HSE06 predicts that CaTaNO2 in P4mm, No. 99 has a calculated minimum direct band gap of 3.641 eV. In experiments on CaTaNO2 (perovskite, Pnma), the optical gap is 2.4 eV (powder, from absorption onset wavelength, diffuse reflectance).
LC-ωPBE predicts that Cu2SiSe3 in Cc, No. 9 (under biaxial strain of +4.5% in the (100) plane) has a calculated minimum direct band gap of 5.668 eV and a median energy of optical excitations of 9.936 eV.
SCAN+rVV10 gives Rb2TiWN4 in I-4, No. 82 (under biaxial strain of +1% in the (001) plane) a calculated minimum direct band gap of 2.113 eV.
HSE06 predicts that InPS3Se in P1, No. 1 has a calculated minimum direct band gap of 3.385 eV, a Hill shear modulus of 12.25 GPa, an isotropic Young's modulus in the Voigt–Reuss–Hill (VRH) scheme of 30.28 GPa, a Voigt-Reuss-Hill Poisson ratio ν_VRH of 0.236, a longitudinal sound speed in the polycrystalline material of 3.232 km s⁻¹ and a transverse wave speed cT in a polycrystalline solid of 1.901 km s⁻¹.
r2SCAN gives InGa3AsSb3 in Amm2, No. 38 a calculated minimum direct band gap of 0.168 eV.
DD-RSH-CAM predicts that M-yttrium niobate has a calculated minimum direct band gap of 6.583 eV. In experiments on it, the optical gap is 4.4 eV (at an unstated temperature, from Tauc plots of transmittance, on a single crystal).
HSE06 predicts that ZnN6 in C2, No. 5 (under biaxial strain of +2.4% in the (010) plane) has a calculated minimum direct band gap of 5.090 eV, a harmonic mean of the directional hole effective masses of 1.945 m0, a strain energy Es of 0.901 meV per atom and a half-trace of the in-plane stress tensor (compression negative) of 0.643 GPa.
evGW@r2SCAN predicts that Pb2Cd4Se3Te3 in Cm, No. 8 has a calculated minimum direct band gap of 1.858 eV.
PBEsol+D3 predicts that In3Ga4PAs6 in Cm has a calculated minimum direct band gap of 0.164 eV.
HSE06 predicts that Ba3SnO4 in Pmm2 has a calculated minimum direct band gap of 1.831 eV.
PBE0 predicts that YScC3N6 in Cm, No. 8 has a calculated minimum direct band gap of 4.209 eV and a median energy of optical excitations of 8.705 eV.
r2SCAN0 gives SrCaCu4O6 in P21/m, No. 11 (remark: doubtful) a calculated minimum direct band gap of 1.187 eV.